DFT results

At the HSE06 fit to orders level, Cs$_2$Na$_2$Tc$_2$O$_3$(PO$_4$)$_2$ (R32) (transition: Néel) shows a Néel temperature in the mean-field approximation from a fit to HSE06 energies of magnetic configurations of 1508 K, a θ$_{CW}$ (HSE06, fit to magnetic configurations) of -1712 K, a magnon bandwidth from HSE06 energy mapping of 251 meV and a magnon speed from a fit to HSE06 energies of magnetic configurations of 81.6 km/s. According to DFT-r2SCAN, GeTcO$_4$ (Cmmm) has a calculated E$_{gap}$ of 1.26 eV. At the r2SCAN+rVV10 level, CaSn(CO3)2 (P21) shows a magnetic moment per atom of 0.00 μ_B/atom. According to DFT-r2SCAN, MnIr4Ga (P-3m1) has an E$_f$ of -0.21 eV atom⁻¹. At the r2SCAN+U level, NaNiMn$_{12}$Fe$_3$W$_6$O$_{36}$ (P1) shows a maximum atomic magnetic moment μ$_{max}$ of 4.19 μB, a magnetic polarization J of 0.29 T and an energy advantage of parallel spin alignment over the best alternative arrangement of -58 meV per magnetic atom. According to DFT-r2SCAN, CoPd$_6$B$_3$ (P6$_3$mc) has a maximum atomic magnetic moment μ$_{max}$ of 1.57 μB, a magnetic polarization J of 0.15 T, a modulus of the electron spin polarization P(E$_F$) of 8 % and an energy advantage of parallel spin alignment over the best alternative arrangement of 6 meV per magnetic atom. According to DFT-r2SCAN, LiMn7Se8 (Fm-3m) (remark: the magnetic order is undecided) has a magnetic moment per atom of 0.00 μ_B/atom. According to DFT-r2SCAN, CaMnBeP$_2$(01-13) (P-3m1) has a surface energy of 0.73 J/m2. At the r2SCAN+rVV10 level, Zn$_2$SnSb$_2$Te(0001) (R3m) shows a surface energy of 0.41 J/m2. At the DFT-PBEsol level, Gd$_4$NiCr$_2$TiO$_{12}$ (P-1) shows a density ρ of 7.76 g/cc and a decomposition energy ΔE$_d$ (compound minus competing phases) of 26 meV/atom. At the r2SCAN+U level, LaMo2O6 (C2/m) shows an E$_f$ of -2.56 eV atom⁻¹. At the DFT-HSE06 level, ZnMoO4 (P63mc) shows a calculated E$_{gap}$ of 6.05 eV. When ZnMoO4 (P2/c) is measured, the band gap is 3.17 eV (powder, diffuse reflectance). According to DFT-HSE06, Ba$_2$Fe$_3$O$_7$ (Cmc2$_1$) has a calculated E$_{gap}$ of 2.58 eV. At the DFT-r2SCAN level, V$_3$Fe$_3$Sn$_4$ (P-1) shows a volume of 17.5 Å3/atom. At the r2SCAN+U level, V$_5$SiO$_{12}$ (P2/m) shows a bulk modulus B$_0$ of 270 GPa. At the r2SCAN+U+rVV10 level, CrSn2O6 (Pmn21) shows a density ρ of 6.39 g/cc, a decomposition energy ΔE$_d$ (compound minus competing phases) of 36 meV/atom and a DOS at E$_F$ of 0.04 per eV per atom.